Calculated properties

When monoclinic Pb5CdS6 (space group No. 12) is calculated with HISS, the theoretical electronic band gap is 1.5 eV.
When a neutral sulfur vacancy (V_S) in rhombohedral LaYS2 (space group No. 166) (28-site supercell, all Δμ = 0 relative to the elemental phases) is calculated with PET-MAD-S 1.6 (machine-learned potential), the formation energy is 4.8 eV.
When a (1 1 0) slab of tetragonal Zr5Fe4Rh (space group No. 123) (film 6.7 angstroms in thickness) is calculated with GGA-PBEsol, the surface energy γ is 2.1 J/m2.
When tetragonal spinel ZnV2O4 is calculated with r²SCAN (remark: not the ground state), the spin polarization near the Fermi level is 99.71 % and the largest atomic spin magnetic moment is 1.641 Bohr magnetons. Experimentally, it has an ordered moment of 0.65 μB (for V, 1.8 K, neutron powder diffraction).
We ran HSE on monoclinic Cs2AcBiTe4 (space group No. 10) (remark: doubtful) and found that its electron effective mass is 0.27 m₀.
When a neutral Al vacancy in Ta3Ru2Al (space group P4/mmm) (24-atom cell, from the pure elements) is calculated with SOGGA (remark: doubtful: it includes the strain energy of another functional's geometry), the formation energy is 3.2 eV.
We ran PET-MAD-S 1.6 (machine-learned potential) on a (1 0 0) slab of tetragonal SrRuRhP2 (space group No. 119) (film 5.9 angstroms in thickness) and found that its surface energy γ is 1.4 J/m2.
When orthorhombic MgZnO2 (space group No. 51) is calculated with DFT-LDA (remark: doubtful: it includes the strain energy of another functional's geometry), the enthalpy of formation is -2.4 eV per atom.
We ran r²SCAN on a magnesium-for-copper substitution (Mg_Cu) in L12 AuCu3 (space group No. 221) (dopant: Mg, 16.7%) and found that its lattice parameter along the a axis is 3.794 Å, its average of the 12 shortest interatomic distances from the doping site is 2.683 Å and its per-atom volume change ΔV/V0 is 4.951 %.
When Sc3CoIn2 (space group P4/mmm) is calculated with PBEsol+DMFT, the largest long-lived d-shell local moment in the paramagnetic state is 0.437 Bohr magnetons, the max. d-shell μ_inst is 1.483 Bohr magnetons and the quasiparticle mass enhancement 1/Z is 1.272.
We ran HSE on the (110) surface of Nb3Au (space group P4/mmm) (7.1 Å film) and found that its DOS within ~0.2 eV of EF is 0.652 states/eV per atom.
When Si substituting for C (next to 3 Hf, 1 Nb and 2 Ta) in Hf3Ta4NbC8 (space group P2/m) (1 in 16) is calculated with PET-OMat-S (machine-learned potential), the substitution energy is 3.5 eV.
When trigonal La2H2Cl3I (space group No. 156) is calculated with r²SCAN+D3(BJ), the lattice parameter along the a axis is 4.084 Å and the lattice constant c is 13.56 Å.
When orthorhombic Ir2Ag3PtNi2Al8 (space group No. 38) is calculated with PET-OMat-S (machine-learned potential), the K0 is 148 GPa.
We ran PBEsol+SOC on monoclinic Gd2O3 (space group No. 12) (remark: doubtful) and found that its largest atomic spin magnetic moment is 6.741 Bohr magnetons and its max. abs. orbital moment on a single atom is 0.017 Bohr magnetons.
We ran PET-OMAD-S (machine-learned potential) on BaPt2CuAu2 (space group Cccm) and found that its enthalpy of formation is -0.4 eV per atom.